Task: estimate the PBEsol result for orthorhombic Sc2TiN3 (Immm, No. 71).
Answer: electron-phonon resistivity at 300 K 15.0 uOhm cm

Task: estimate the r2SCAN result for Zr6AuP2 (P-62m).
Answer: electron-phonon resistivity at 300 K 65.3 uOhm cm

Q: What does r2SCAN give for trigonal HfPd2P2 (P-3m1, No. 164)?
A: The electron-phonon resistivity at 300 K is 24.9 uOhm cm.

Task: estimate the r2SCAN result for orthorhombic LaIr2B2 (Fddd, No. 70).
Answer: electron-phonon resistivity at 300 K 48.1 uOhm cm

Q: What does r2SCAN give for cubic NbIr7 (Fm-3m, No. 225)?
A: The electron-phonon resistivity at 300 K is 11.5 uOhm cm.

Task: estimate the r2SCAN result for Zr2CS MAX phase (P63/mmc) (+3% biaxial strain in the (10-10) plane).
Answer: electron-phonon resistivity at 300 K 20.7 uOhm cm
Measurements on unstrained Zr2CS (211 MAX phase, hexagonal, P63/mmc) find a resistivity of 176 μΩ cm (ceramic, 99.2% dense, 293.15 K, four-probe).

Q: What does r2SCAN give for MgCuNiAl (F-43m)?
A: The electron-phonon resistivity at 300 K is 5.1 uOhm cm.

Task: estimate the r2SCAN result for Ti2SiGe3 (C2).
Answer: electron-phonon resistivity at 300 K 13.7 uOhm cm

Task: estimate the PBEsol result for tetragonal Y2S (P4/nmm, No. 129).
Answer: electron-phonon resistivity at 300 K 73.9 uOhm cm

Task: estimate the r2SCAN result for orthorhombic TiWB (Cmcm, No. 63).
Answer: electron-phonon resistivity at 300 K 12.8 uOhm cm

Task: estimate the PBEsol result for rhombohedral HfNbMo3 (R3m, No. 160) (fixed TaNbMo3 cell).
Answer: electron-phonon resistivity at 300 K 9.3 uOhm cm

Task: estimate the r2SCAN result for Ta4Mo5 (P-3m1).
Answer: electron-phonon resistivity at 300 K 5.3 uOhm cm